First-principles data

When Mg3Zn3S2Te3Se [Cm] (-1% uniaxial strain along [010]) is calculated with r2SCAN, the strain energy Es is 0.509 meV/atom and the σ_uniaxial (tensile > 0) is -0.624 GPa.
We ran r2SCAN on ZnCd4S2Te3 [R3m, rhombohedral] and found that its ΔHf is -0.64 eV/atom.
We ran AM05 on V4Ni [C2/m, monoclinic] (keeping the V4Rh lattice) and found that its D(E) averaged from about 0.2 eV below to about 0.2 eV above EF is 1.427 states/eV per atom.
We ran HSE06 on CuAlSe2 [P42/m, tetragonal] and found that its calculated E_gap is 3.63 eV. Experimentally, CuAlSe2 (I-42d) has a band gap of 2.7 eV.
We ran PBEsol on CaGe4O9 [C2, monoclinic] (remark: without LO-TO splitting) and found that its highest Γ-point phonon frequency is 864 cm⁻¹.
When HfZrMoPt [P4mm, tetragonal] is calculated with r2SCAN, the basal-plane resistivity due to electron-phonon scattering at 300 K is 17.46 uOhm cm, the phonon resistivity ρph parallel to c at T = 300 K is 23.16 uOhm cm, the electron-phonon coupling parameter is 0.418 and the mean free path of electrons at 300 K is 7.733 nm.
We ran rSCAN on NiSn2 [Fm-3m] and found that its cell volume per atom is 20.1 Å^3/atom.
When Mn2InSn [P4/mmm, tetragonal] is calculated with WC (remark: not the ground state), the total magnetic moment per atom is 1.44 μ_B/atom.
We ran PBEsol on trigonal BaSi2 [P-3m1, trigonal] (ε_biax = +1.5% in the (10-10) plane) and found that its cell volume per atom is 24.9 Å^3/atom. When unstrained BaSi2 (P-3m1) is measured, the volume is 25.20 Å³/atom (diffraction).
We ran BEEF-vdW on InAl3P3As [Pmm2, orthorhombic] and found that its ΔHf is -0.49 eV/atom.
We ran SevenNet-l3i5 (machine-learned potential) on ZrAuZn4 [P6/mmm, hexagonal] and found that its ΔHf is -0.33 eV/atom.
We ran r2SCAN+D3(BJ) on InBiSb2Se2Te4 [Pm] and found that its Bi-site bond length averaged over the 5 nearest neighbours is 3.000 angstrom.
When CrO [P42/mmc, tetragonal] is calculated with PBEsol (remark: not the ground state), the D(E) averaged from about 0.2 eV below to about 0.2 eV above EF is 0.603 states/eV per atom, the Fermi velocity averaged over the Fermi surface is 2.743 10⁵ m/s, the spin polarization P close to the Fermi level is 42.70 % and the maximum atom-resolved spin moment is 2.522 μ_B.
We ran PET-OMat-S (machine-learned potential) on Cs2PbClI5 [I4mm, tetragonal] and found that its ΔHf is -1.06 eV/atom.
When BSi2P [I-42d] (at 6 GPa) is calculated with HSE06, the lowest zone-centre optic mode frequency (negative when imaginary) is 208.9 cm⁻¹.
We ran LAK on SnGeSi4 [P3m1, trigonal] (1 GPa) and found that its cell volume per atom is 23.2 Å^3/atom.
We ran r2SCAN on Sn2SiC [P3m1, trigonal] (+1% uniaxial deformation along [0001]) and found that its D(E) averaged from about 0.2 eV below to about 0.2 eV above EF is 0.155 states/eV per atom and its Fermi velocity averaged over the Fermi surface is 3.509 10⁵ m/s.
We ran HSE06 on Ta2WMoN4 [Amm2] and found that its calculated E_gap is 0.00 eV.
When GeC [R3m, rhombohedral] (keeping the SiC lattice) is calculated with r2SCAN (remark: without LO-TO splitting), the highest Γ-point phonon frequency is 926 cm⁻¹.
When GaIn4As3Bi2 [R3m, rhombohedral] is calculated with PET-MAD-S 1.6 (machine-learned potential), the VRH shear modulus G is 23.25 GPa, the VRH Young's modulus is 59.96 GPa, the C11 is 81.41 GPa, the C12 is 31.99 GPa, the C13 is 27.15 GPa and the C33 is 91.79 GPa.
We ran r2SCAN on Pt2AgAu [P2/m] (remark: without LO-TO splitting) and found that its highest Γ-point phonon frequency is 196 cm⁻¹.
When NiGa2S4 [C2/m, monoclinic] is calculated with BEEF-vdW, the maximum atom-resolved spin moment is 1.207 μ_B.
We ran PET-OMat-S (machine-learned potential) on NiAg7 [Fm-3m, cubic] and found that its bulk modulus B is 99 GPa.
When HfZr2NbN4 [P3m1, trigonal] is calculated with PBEsol, the C33 is 549.4 GPa, the C44 is 131.9 GPa, the isotropic Poisson ratio (VRH) is 0.261, the vL (polycrystal) is 7.309 km s⁻¹, the S-wave velocity of the polycrystalline material is 4.154 km s⁻¹ and the θD from the mean sound velocity is 612.2 K.
We ran LDA on MgTa3C [Pm-3m] (remark: without LO-TO splitting) and found that its highest Γ-point phonon frequency is 692 cm⁻¹.
We ran r2SCAN+D4 on SiSe2F5 [C2/m, monoclinic] and found that its calculated E_gap is 0.00 eV.
We ran HSE06 on Ag3InSnBi [R3, rhombohedral] (remark: doubtful) and found that its D(E) averaged from about 0.2 eV below to about 0.2 eV above EF is 0.300 states/eV per atom.
We ran PET-OMat-S (machine-learned potential) on V8Au [I4/mmm, tetragonal] (+2% biaxial strain in (001), no Poisson relaxation) (remark: without LO-TO splitting) and found that its highest Γ-point phonon frequency is 294 cm⁻¹.
When MgLi2SnSSe3 [Cm, monoclinic] is calculated with PBEsol, the ΔHf is -0.95 eV/atom.
We ran HSE06+D3(BJ) on YGeTe3 [P-31m] (on the lattice of ScGeTe3) and found that its calculated E_gap is 0.53 eV.
When BaS2 [I4/mcm, tetragonal] (+1.5% biaxial strain in (001), no Poisson relaxation) is calculated with HSE06, the calculated direct band gap is 2.722 eV.
We ran PBEsol on MoSiC2 [P63mc] and found that its D(E) averaged from about 0.2 eV below to about 0.2 eV above EF is 0.350 states/eV per atom, its VRH shear modulus G is 103.0 GPa, its VRH Young's modulus is 268.0 GPa, its C11 is 379.6 GPa, its C12 is 153.7 GPa and its C13 is 124.6 GPa.